[SevenNet-0 (machine-learned potential)] PdNi2Ti (P4/mmm) (remark: doubtful: it relaxed to a cell whose proportions differ from the given one's by over 8%): bulk elastic modulus = 178 GPa
[SevenNet-l3i5 (machine-learned potential)] GaTaO4 (P1): bulk elastic modulus = 168 GPa
[HSE03+SOC] Cd4HfSc3 (P4/mmm): electronic density of states near the Fermi level (within about 0.2 eV) = 0.666 states/eV per atom
[PET-MAD-S 1.6 (machine-learned potential)] Sb3N5 (C2/c): softest optical mode frequency at q = 0 (negative if unstable) = -195.1 cm-1
[SOGGA11] Pb3O4 (Pbam), -0.5% uniaxial strain parallel to [100]: harmonic average of the effective mass of holes over crystal directions = 0.720 m₀
[PET-OMat-S (machine-learned potential)] PdRhSrO6 (P312): Hill shear modulus = 34.92 GPa, modulus of elasticity (Hill average) = 92.82 GPa, elastic stiffness constant C11 = 172.8 GPa, elastic stiffness constant C12 = 94.06 GPa, elastic stiffness constant C13 = 58.91 GPa, elastic stiffness constant C33 = 98.37 GPa
[TM] TcCsCl6 (R-3m): electronic density of states near the Fermi level (within about 0.2 eV) = 1.292 states/eV per atom
[HSE06 hybrid DFT] hexagonal La2O3 (P-3m1): average volume per atom = 16 Å³ per atom; vs measured: La2O3 (Ia-3): volume 18.62 Å³/atom (diffraction)
[HSE06 hybrid DFT] Ir3W (Pm-3m): average volume per atom = 14 Å³ per atom; vs measured: Ir3W (P63/mmc): volume 14.35 Å³/atom (diffraction)
[TASK] C7H3F2N (P21/m), at 6 GPa: calculated band gap = 3.6 eV
[r²SCAN+SOC] CeLi3Sb2 (P-3m1), +1.2% [11-20]/[1-100] shear strain (remark: doubtful: the gap is so narrow that the bands may be crossed or inverted): calculated band gap = 0.1 eV
[MACE-MPA-0 (machine-learned potential)] NiHf (Pm-3m), on the lattice of NiTi: aggregate compressional wave velocity V_P = 4.812 km s⁻¹, polycrystalline shear wave velocity = 1.899 km s⁻¹, Debye temperature derived from elastic moduli = 267.6 K